C10H8CoN6O4S2 (P-1): calculated and measured properties

Volume. Calculations give 10.87 Å³/atom with r2SCAN+rVV10. Measurements give 11.43 Å³/atom (293 K, diffraction).